Simulation summary

With optB86b-vdW, we obtain for monoclinic B<sub>2</sub>S<sub>3</sub> (P2<sub>1</sub>/c) a volume of 19.5 Å^3/atom. In the lab, it shows a volume of 20.04 Å³/atom (diffraction).
With revPBE, we obtain for BaTm<sub>2</sub>ZnO<sub>5</sub> (Pnma) a static k value of 24.0. Experimentally, it has a static permittivity of 16.1 (at 9.9 GHz).
With vdW-DF2, we obtain for rhombohedral CsGeCl3 (R3m) a volume of 33.9 Å^3/atom.
With AM05, we obtain for pseudo-hollandite TlCr<sub>5</sub>Se<sub>8</sub> a unit cell dimension a of 18.172 angstrom, a lattice constant b of 3.588 angstrom, a lattice parameter c of 8.781 angstrom and an angle β between lattice vectors a and c of 104.20 °. As measured, TlCr5Se8 (C2/m) has a = 18.699, b = 3.594, c = 8.942 Å (diffraction, on the paper's own axes).
Calculations on α-GeS (r2SCAN+rVV10 optimized structure) with LC-ωPBE yield a calculated band-gap energy of 5.97 eV. In experiments on it, the band gap is 1.65 eV.
With BEEF-vdW, we obtain for PtSe<sub>2</sub> (P-3m1) a ΔH<sub>f</sub> of -0.35 eV per atom.
With CAM-B3LYP, we obtain for alpha-Li<sub>3</sub>N (at the r²SCAN equilibrium geometry) a calculated smallest valence-to-conduction band separation at the same k-point of 5.25 eV.
With HSE06+D3, we obtain for spinel Sn<sub>3</sub>N<sub>4</sub> a volume of 12.7 Å^3/atom.